DFT results

According to DFT-LDA, a (11-20)-oriented hexagonal diamond elemental silicon surface (11.4 Å thick hydrogen-passivated film) has an electron affinity of 3.72 eV. According to DFT (PBEsol), tetragonal Li2TiSiO5 (lithium titanosilicate) (space group P4/nmm) has a lattice constant a of 6.434 Å and a lattice constant c of 4.389 Å. Experimentally, it has a = 6.438, c = 4.4 Å (X-ray powder diffraction). At the DFT (PBEsol) level, a neutral interstitial B atom in trigonal ordered Ta0.5Nb0.5N (space group P-3m1) (32-atom host supercell, chemical potentials taken from the elemental phases) shows a formation energy of 4.69 eV. At the DFT (PBE) level, Nb (space group Im-3m) shows a lattice constant a of 3.307 Å, a density of 8.534 g/cm³, a mean distance to the nearest neighbour of 2.864 Å and a shortest distance between two atoms of 2.864 Å. As measured, it has a = 3.3 Å (293 K, X-ray diffraction) and a density of 8.55 g/cm³ (annealed sheet). At the DFT (PBE) level, the (110) surface of NbO (space group Pm-3m) (4.0 Å film) shows a calculated band gap of 0.00 eV. Experiment gives bulk NbO (NaCl type, Pm-3m) a band gap of 0 eV (a metal, no gap). According to DFT (PBEsol), neutral antisite Ag on the Re sublattice in rhombohedral ReAg2Cl6 (space group R-3) (36-atom simulation cell) (remark: not the ground state) has a net spin moment of the cell of 6 μB and a largest spin moment on one atom of 1.816 μB. According to PW91, a (10-10)-oriented rhombohedral TiMoC2 surface (space group R-3m) (film thickness 4.4 Å) (remark: doubtful: it includes the strain energy of another functional's geometry) has a surface energy of 3.29 J/m2. At the DFT (PBE) level, a (110)-oriented tetragonal RbKBrI surface (space group P4/mmm) (film thickness 14.1 Å) shows an ionization potential of 5.78 eV. At the DFT (PBE) level, Sn substituting for In in In2Ga4P3Sb3 (space group Pmm2) (1 in 4) (remark: doubtful: it includes the strain energy of another functional's geometry) shows a substitution energy of 0.69 eV. At the revPBE level, Al replacing Zn (next to 4 S) in trigonal CdZn3S2Se2 (space group P3m1) (16.7% Al-doped) shows a calculated widest gap near the Fermi level of 0.262 eV and a calculated gap between filled and empty levels of 0.000 eV. According to DFT (PBE), a (010)-oriented orthorhombic Ge2N2O surface (space group Cmc21) (film thickness 5.8 Å) has a mean distance to the nearest neighbour of 1.774 Å, a distance between the film's outermost nuclei of 4.382 Å and a shortest distance between two atoms of 1.739 Å. At the DFT (PBEsol) level, the (110) surface of InP (indium monophosphide) (film thickness 8.3 Å) shows a mean distance to the nearest neighbour of 2.520 Å, a distance between the film's outermost nuclei of 6.731 Å and a shortest distance between two atoms of 2.509 Å.